DFT results

## MnGaBr$_2$F (P4/mmm, tetragonal)
hybrid DFT (HSE06) results
computed band-gap energy: 2.58 eV

## CsTmS$_2$ (R$\bar{3}$m, rhombohedral)
hybrid DFT (HSE06) results
remark: 4f levels left out
computed band-gap energy: 3.00 eV

## Cs$_2$RbYCl$_6$ (Pmmn, orthorhombic)
hybrid DFT (HSE06) results
computed band-gap energy: 6.35 eV

## Pr$_5$Ni$_6$In$_{11}$ (Cmmm, orthorhombic)
DFT (r2SCAN) results
remark: 4f levels left out
computed band-gap energy: 0.00 eV

## RbTlSe (P21/m)
hybrid DFT (HSE06) results
computed band-gap energy: 1.91 eV

## Ag$_3$AuF$_8$ (C222, orthorhombic)
hybrid DFT (HSE06) results
computed band-gap energy: 0.00 eV

## Ba$_3$MgRh$_2$O$_9$ (P$\bar{3}$m1, trigonal)
hybrid DFT (HSE06) results
computed band-gap energy: 0.00 eV

## Ni3B7O13Cl (F-43c)
hybrid DFT (HSE06) results
computed band-gap energy: 4.64 eV

## Ba4Te3 (R-3m)
hybrid DFT (HSE06) results
computed band-gap energy: 0.00 eV

## MnCo3Si4 (R3)
hybrid DFT (HSE06) results
computed band-gap energy: 0.00 eV

## C$_{10}$H$_{17}$NO$_5$S (P$\bar{1}$, triclinic)
hybrid DFT (HSE06) results
computed band-gap energy: 6.27 eV

## InVF$_4$ (C2/c, monoclinic)
hybrid DFT (HSE06) results
computed band-gap energy: 2.14 eV

## MnFeAlSi (I-4m2)
DFT (r2SCAN) results
computed band-gap energy: 0.00 eV

## magnesium arsenide (Mg$_3$As$_2$) (P4$_2$/nmc, tetragonal)
hybrid DFT (HSE06) results
computed band-gap energy: 1.91 eV
expt.: Mg3As2 (cubic, Ia-3): band gap 2.6 eV

## PbHgPaBr6 (P-31c)
hybrid DFT (HSE06) results
computed band-gap energy: 2.75 eV

## Ba$_2$Ga (I4/mmm, tetragonal)
r²SCAN+rVV10 results
computed band-gap energy: 0.00 eV

## lithium peroxide (Li$_2$O$_2$) (C2/m, monoclinic)
hybrid DFT (HSE06) results
computed band-gap energy: 4.90 eV
expt.: Li2O2 (P63/mmc): optical gap 3.0 eV (powder, 295 K, UV/Vis diffuse reflectance)

## Dion–Jacobson layered perovskite RbNaCa2Nb4O13
hybrid DFT (HSE06) results
computed band-gap energy: 3.01 eV

## MnAuInTe3 (Pnma)
hybrid DFT (HSE06) results
computed band-gap energy: 0.00 eV

## C7H8CuIN2O2 (P-1)
r²SCAN+rVV10 results
computed band-gap energy: 1.38 eV

## BaVF$_4$ (Cmcm, orthorhombic)
hybrid DFT (HSE06) results
computed band-gap energy: 3.55 eV

## MnCl$_2$F (C2/m, monoclinic)
r²SCAN+U results
computed band-gap energy: 0.15 eV

## YCuZn (P$\bar{6}$2m, hexagonal)
DFT (r2SCAN) results
computed band-gap energy: 0.00 eV

## PaCm$_2$O$_6$ (Immm, orthorhombic)
hybrid DFT (HSE06) results
computed band-gap energy: 0.00 eV